Computed values

Calculations on the tetragonal Cs2NbSeCl5 (100) surface (I4mm, tetragonal) (10.9-Å-thick slab) with GAM yield an electron affinity of 4.62 eV.
With TM, we obtain for tetragonal LaBi3 (I4/mmm, tetragonal) (remark: doubtful: it includes the strain energy of another functional's geometry) a formation energy of -0.62 eV atom⁻¹.
With HISS, we obtain for S incorporated on the N sublattice (site 1 of 5) in monoclinic Ta5WCN5 (Pm, monoclinic) (1 out of 10) an electronic DOS in a window of about ±0.4 eV centered on the Fermi energy of 0.161 states/eV per atom.
Calculations on the tetragonal BaSrBiF2 (100) surface (I4mm, tetragonal) (8.2-Å-thick slab) with PBEsol yield a work function Φ of 2.75 eV.
Calculations on the neutral Co vacancy (site 2 of 3) in monoclinic FeCo3B4 (Pm, monoclinic) (supercell size: 32 atoms, reference: pure elements) with PBEsol yield a defect formation energy of 1.84 eV.
Calculations on vanadium incorporated on the Sn sublattice in tetragonal Sr2SnO4 (P42/ncm, tetragonal) (1 out of 4) with DD-RSH-CAM (remark: doubtful) yield a calculated max. energy gap near EF of 6.122 eV. Experimentally, undoped Sr2SnO4 (Cmce) has an optical gap of 4.6 eV (roughly, at an unstated temperature, by optical absorption).
Calculations on a neutral interstitial H atom in triclinic Sc3Si5 (P1, triclinic) (32-atom supercell) with HSE06 yield an electronic DOS in a window of about ±0.4 eV centered on the Fermi energy of 0.235 states/eV per atom.
Calculations on a neutral Ba-on-In antisite (next to 2 Ag and 3 In) in BaAgIn6 (P4/mmm) (32-atom cell, from the pure elements) with r2SCAN yield a defect formation energy of 0.83 eV.
Calculations on a sheet of In4Ga2Te3Se3 (Cm) (2 layers) with HSE06+D3 yield a calculated E_gap of 1.51 eV.
With LDA, we obtain for the monoclinic In3GaAs2Sb2 (100) surface (C2/m, monoclinic) (20.1-Å-thick slab) an electronic DOS in a window of about ±0.2 eV centered on the Fermi energy of 0.532 states/eV per atom.
With DD-PBE0, we obtain for Hf incorporated on the Ca sublattice in powellite (CaMoO4) (1 out of 4) a calculated max. energy gap near EF of 2.620 eV, a calculated occupied-unoccupied gap of 2.084 eV and a M_tot per cell of 2 μ_B. Measurements on undoped CaMoO4 (I41/a) find a band gap of 3.87 eV (powder, optical band gap).
Calculations on Cd substituting for Cu (next to 8 Au and 4 Zn) in Au4Cu3Zn (C2/m) (1 in 12) with PET-OMat-S (machine-learned potential) yield a ΔE_sub of 0.10 eV.
Calculations on a neutral interstitial N atom in trigonal Ba6RhSb2 (P31m, trigonal) (supercell size: 27 atoms, reference: pure elements) with vdW-DF-C09 (remark: doubtful: it includes the strain energy of another functional's geometry) yield a defect formation energy of -2.09 eV.
Calculations on Ag incorporated on the Pb sublattice in cubic SrYPb6 (Fm-3m, cubic) (1 out of 24) with PBEsol yield an electronic DOS in a window of about ±0.4 eV centered on the Fermi energy of 0.433 states/eV per atom.
With SCAN+rVV10, we obtain for monoclinic VAlO3 (P21/m, monoclinic) (remark: not the ground state) a largest atomic spin magnetic moment of 1.875 μ_B.
With HSE06, we obtain for the orthorhombic CuInS2 (100) surface (Pnma, orthorhombic) (12.8-Å-thick slab) a calculated E_gap of 1.81 eV. Experiment gives bulk CuInS2 (tetragonal, I-42d) a band gap of 1.5 eV (direct).